First-principles data

Sr2Bi2O4BrCl (Amm2), -2.25% biaxial strain in the (001) plane by PET-MAD-S 1.6 (machine-learned potential) → volume 20.2 Å³ per atom
HgZn3Te4 (Amm2), -1% uniaxial strain along [010] by DFT-PBEsol → volume 29.4 Å³ per atom
K2NaCl3 (P-3m1), +1.2% biaxial strain in the (0001) plane by SevenNet-l3i5 (machine-learned potential) → volume 29.5 Å³ per atom
Zn2Ta (Fd-3m, cubic) by PET-OMat-S (machine-learned potential) → volume 15.0 Å³ per atom
beta-tridymite SiO2 (P6_3/mmc, hexagonal) by RPBE → volume 17.8 Å³ per atom [experimental value: volume 15.23 Å³/atom (diffraction)]
WTiSi4 (F222, orthorhombic) by DFT-PBE → volume 13.9 Å³ per atom
Ba2SrTi3O9 (Cmmm), -1.2% uniaxial strain along [100] by MACE-MPA-0 (machine-learned potential) → volume 12.7 Å³ per atom
Fe2BaF8 (I422, tetragonal) by PBE+U → volume 16.3 Å³ per atom
AlAgCu2 (Fm-3m, cubic) by DFT-PBE → volume 14.2 Å³ per atom
Pb4S2SeTe (Cmmm, orthorhombic), +2% uniaxial strain along [010] by DFT-PBE → volume 30.9 Å³ per atom
Mg3Zn2CdO6 (P31m) by PBEsol+U → volume 12.5 Å³ per atom
Hf3ZrO8 (P-4m2) by DFT-PBE → volume 11.3 Å³ per atom
TaNbN2 (P-6m2) by DFT-PBEsol → volume 10.4 Å³ per atom
PtPd3GeSi3 (Pm) by DFT (LDA) → volume 14.8 Å³ per atom
Ge3Si5 (Amm2, orthorhombic), -0.8% uniaxial strain along [010] by DFT-PBEsol → volume 21.0 Å³ per atom
Ni2CoPd (P-6m2, hexagonal) by PET-OMat-S (machine-learned potential) → volume 12.1 Å³ per atom